Simulation summary

formula; space group; system; method; remark; result; observed
hexagonal MnTe; P63/mmc; -; DFT (PBE); doubtful: it relaxed to a cell whose proportions differ from the given one's by over 8%; volume 24 Å³ per atom; MnTe (Fm-3m): volume = 26.73 Å³/atom (diffraction)
orthorhombic EuHg2P4; Fddd; -; PBE+U; -; volume 24 Å³ per atom; -
monoclinic Ag2BiO3; Pc; +3.38% shear strain between [100] and [010]; HSE03; -; theoretical band gap 1.5 eV; unstrained Ag2BiO3 (orthorhombic Pnn2): band gap = 1.25 eV (ceramic, spectroscopic ellipsometry)
CoSi; Fm-3m; -; DFT (r2SCAN); -; density of states within about 0.2 eV of the Fermi level 0.651 states/eV per atom; -
simple cubic Bi; Pm-3m; -; PET-MAD-S 1.6 (machine-learned potential); -; volume 34 Å³ per atom; Bi (R-3m): volume = 35.39 Å³/atom (diffraction)
TiO2; P3221; -; DFT (r2SCAN); -; "density 2.235 g/cm³; mean distance to the nearest neighbour 1.812 Å; lattice constant a 5.720 Å; lattice constant c 6.284 Å; shortest distance from Ti to another atom 1.812 Å"; TiO2 (rutile, P42/mnm): density = 4260 kg/m³ (298 K)
orthorhombic Ba2SrTi3O9; Pmm2; -; DFT (PBE); -; theoretical smallest direct gap 2.416 eV; -
Ti2Nb3CrN6; P3m1; -1% uniaxial strain along [11-20]; PET-OMat-S (machine-learned potential); -; "energy relative to the unstrained cell 0.788 meV/atom; uniaxial stress, positive in tension -2.513 GPa"; -